Simulation summary

Task: estimate the TPSS result for LaB6 (space group Pm-3m).
Answer: D(E) averaged from about 0.2 eV below to about 0.2 eV above E_F 0.125 states/eV per atom

Task: estimate the PBEsol result for PtNi3 (space group P2/m) (at 8 GPa).
Answer: D(E) averaged from about 0.2 eV below to about 0.2 eV above E_F 1.437 states/eV per atom, average electron speed at the Fermi level 2.698 10⁵ m/s, spin polarization near the Fermi level -50.32 % and maximum atom-resolved spin moment 0.685 μB

Q: What does PBE give for ThCr2Si2-type Co2ScSi2?
A: The D(E) averaged from about 0.2 eV below to about 0.2 eV above E_F is 0.493 states/eV per atom.

Q: What does PBE give for orthorhombic GeNi2Si (space group #26) (+4.5% shear strain between [010] and [001])?
A: The D(E) averaged from about 0.2 eV below to about 0.2 eV above E_F is 0.308 states/eV per atom, the energy difference ΔE with respect to the unstrained lattice is 9.403 meV atom⁻¹ and the τ is 5.131 GPa.

Q: What does r2SCAN give for WC-type MoP (+1.6% uniaxial strain along [0001], other dimensions held)?
A: The D(E) averaged from about 0.2 eV below to about 0.2 eV above E_F is 0.376 states/eV per atom, the average electron speed at the Fermi level is 6.344 10⁵ m/s, the energy difference ΔE with respect to the unstrained lattice is 5.636 meV atom⁻¹ and the tension-positive uniaxial stress is 7.691 GPa.

Q: What does r2SCAN give for V (space group Im-3m)?
A: The D(E) averaged from about 0.2 eV below to about 0.2 eV above E_F is 1.667 states/eV per atom, the average electron speed at the Fermi level is 4.126 10⁵ m/s, the G_Hill is 25.42 GPa, the polycrystalline Young's modulus (Hill) is 73.04 GPa, the elastic modulus C11 is 274.6 GPa and the elastic modulus C12 is 150.7 GPa.
In experiments on V (Im-3m), the shear modulus is 46.7 GPa (A2), the Young's modulus is 130 GPa (293 K), the C11 is 228 GPa (single crystal) and the C12 is 119 GPa (single crystal, 300 K).

Q: What does PBEsol give for trigonal AsGa3Sb2 (space group #156) (remark: doubtful)?
A: The D(E) averaged from about 0.2 eV below to about 0.2 eV above E_F is 0.034 states/eV per atom.

Task: estimate the PBEsol result for tetragonal CuO (space group #131).
Answer: D(E) averaged from about 0.2 eV below to about 0.2 eV above E_F 0.557 states/eV per atom, average electron speed at the Fermi level 2.983 10⁵ m/s, G_Hill 23.35 GPa, polycrystalline Young's modulus (Hill) 66.88 GPa, elastic modulus C11 220.8 GPa and elastic modulus C12 87.98 GPa
Measurements on CuO (C2/c) find a shear modulus of 47 GPa (polycrystal, measured elastic data extrapolated to full density) and a Young's modulus of 125 GPa (polycrystal, measured elastic data extrapolated to full density).

Task: estimate the PBEsol result for RuNi2Cu2 (space group C2/m) (-1.5% biaxial strain in the (100) plane).
Answer: D(E) averaged from about 0.2 eV below to about 0.2 eV above E_F 1.136 states/eV per atom, spin polarization near the Fermi level -20.14 %, maximum atom-resolved spin moment 0.915 μB, energy difference ΔE with respect to the unstrained lattice 4.385 meV atom⁻¹ and mean biaxial stress (tension positive) -4.081 GPa

Q: What does PBEsol give for hexagonal C2NbTa (space group #187) (+1.6% biaxial strain in the (0001) plane)?
A: The D(E) averaged from about 0.2 eV below to about 0.2 eV above E_F is 0.430 states/eV per atom, the average electron speed at the Fermi level is 6.346 10⁵ m/s, the energy difference ΔE with respect to the unstrained lattice is 11.62 meV atom⁻¹ and the mean biaxial stress (tension positive) is 8.666 GPa.

Task: estimate the PBE result for hexagonal Ge2NiPd2Ru (space group #187) (at 5 GPa).
Answer: D(E) averaged from about 0.2 eV below to about 0.2 eV above E_F 0.534 states/eV per atom

Task: estimate the PBE result for tetragonal As3HfSeZr (space group #99) (+3% biaxial strain in the (110) plane, other dimensions held).
Answer: D(E) averaged from about 0.2 eV below to about 0.2 eV above E_F 0.198 states/eV per atom, energy difference ΔE with respect to the unstrained lattice 28.02 meV atom⁻¹ and mean biaxial stress (tension positive) 6.975 GPa